DFT results

crystal, space group, case, theory, remark, maximum zone-center phonon frequency (no LO-TO splitting) [cm^-1], experiment
ZrTiO4, Cmmm, "+1.5% uniaxial strain along [001], other dimensions held", PET-MAD-S 1.6+D3(BJ) (machine-learned potential), without LO-TO splitting, 788, "unstrained ZrTiO4 (zirconium titanate, Zr/Ti disordered, Pbcn): highest zone-centre phonon 790 cm⁻¹ (powder, Raman spectroscopy)"
SnC7, P-43m, -, DFT (PBE), without LO-TO splitting, 1149, -
antifluorite lithium telluride, -, "uniaxial [001] strain of +2.25%, laterally clamped", PBEsol+D3(BJ), without LO-TO splitting, 352, -
InGaAlN3, Cm, -, PET-OMat-S (machine-learned potential), without LO-TO splitting, 750, -
B2 ruthenium aluminide, -, -, DFT (PBE), without LO-TO splitting, 308, -
galena (lead sulfide), Fm-3m, -, optB86b-vdW, without LO-TO splitting, 82, highest zone-centre phonon 65 cm⁻¹ (at 300 K)
WTe2 (tungsten ditelluride), -, "two-dimensional structure, uniaxially strained in-plane by -1.6%, normal to a shortest lattice vector", Stillinger-Weber (force field), without LO-TO splitting, 264, -
B6N5As, Cm, -, GFN1-xTB (tight binding), without LO-TO splitting, 1071, -
ZrS2 (zirconium disulfide), -, "two-dimensional structure, in-plane strain: +1%, biaxial", GFN1-xTB (tight binding), without LO-TO splitting, 275, -
ordered In0.5Ga0.5P0.5As0.5, P3m1, "(11-20) biaxial strain, ε = -0.5%", PET-OMat-S+D3(BJ) (machine-learned potential), without LO-TO splitting, 343, -
PbSrTi2O6, P4mm, -, MACE-MPA-0 (machine-learned potential), without LO-TO splitting, 812, -
perovskite-type rubidium niobate, Amm2, "(001) biaxial strain, ε = -4.5%", DFT (PBEsol), without LO-TO splitting, 665, -
La2O3 (lanthanum oxide), P-3m1, in the unit cell of Y2O3, DFT (PBE), without LO-TO splitting, 510, -
ordered CdS0.4Se0.2Te0.4, R3m, -, r2SCAN meta-GGA, without LO-TO splitting, 283, -
rock-salt CaTe, Fm-3m, -, DFT (PBEsol), without LO-TO splitting, 162, -
elpasolite Cs2LiYCl6, Fm-3m, +2% uniaxial strain along [110], r2SCAN meta-GGA, without LO-TO splitting, 279, -